First-principles data

AlGaInN3 (space group P3m1), (11-20) surface, thickness t = 6.6 Å
functional: DFT (PBE)
calculated smallest direct gap: 1.112 eV

In2TeSe (space group Cm)
functional: DFT (LDA)
remark: doubtful: the gap is so narrow that the bands may be crossed or inverted
calculated smallest direct gap: 0.124 eV

AlAs3Ga2In3P3 (space group P31m), (10-10) surface, thickness t = 12.3 Å
functional: HSE06@PBE
calculated smallest direct gap: 1.600 eV

InScO3 (space group C2/m), (001) surface, 19.7 Å film
functional: DFT (PBEsol)
calculated smallest direct gap: 2.906 eV

BiSbTe3 (space group R3m), 2D form, 1-layer
functional: HSE06@PBE
calculated smallest direct gap: 1.396 eV

F3Lu (space group P-3m1)
functional: HSE06@PBE
calculated smallest direct gap: 10.21 eV

AlAsIn2Sb2 (space group P3m1), (11-20) surface, thickness t = 9.0 Å
functional: HSE03
calculated smallest direct gap: 1.285 eV

alpha-F2Pb (space group Pnma), (010) surface, thickness t = 5.8 Å
functional: DFT (LDA)
calculated smallest direct gap: 4.314 eV
observed: bulk F2Pb (Fm-3m): band gap 5.84 eV (298 K, reflectance)

ordered MgS0.25Se0.75 (space group P-6m2), (11-20) surface, thickness t = 6.7 Å
functional: HSE06@PBE
calculated smallest direct gap: 3.200 eV

GaO3Y (space group C2/m), (001) surface, thickness t = 6.0 Å
functional: DFT (PBEsol)
calculated smallest direct gap: 2.180 eV

SnGeSeTe (space group Pmc21)
functional: HSE06@PBE
calculated smallest direct gap: 1.060 eV

Cl2Zn (space group R-3m), 2D form, 1-layer
functional: HSE06@PBE
calculated smallest direct gap: 6.065 eV

theta-Al2O3 (space group C2/m), (100) surface, thickness t = 17.4 Å
functional: DFT (LDA)
calculated smallest direct gap: 4.423 eV
observed: bulk Al2O3 (hR10, R-3c): band gap 8.7 eV (ceramic, >99% purity)

wurtzite CdS (space group P6_3mc), (10-10) surface, thickness t = 10.7 Å
functional: DFT (PBE)
calculated smallest direct gap: 1.519 eV
observed: bulk CdS (hexagonal, P63mc): band gap 2.42 eV

AlO4ScZn (space group R3m), (11-20) surface, thickness t = 8.0 Å
functional: DFT (LDA)
calculated smallest direct gap: 3.230 eV

thortveitite-type Ge2In2O7 (space group C2/m), (110) surface, thickness t = 16.0 Å
functional: HSE06@PBE
calculated smallest direct gap: 3.359 eV
observed: bulk Ge2In2O7 (C2/m): band gap 4.43 eV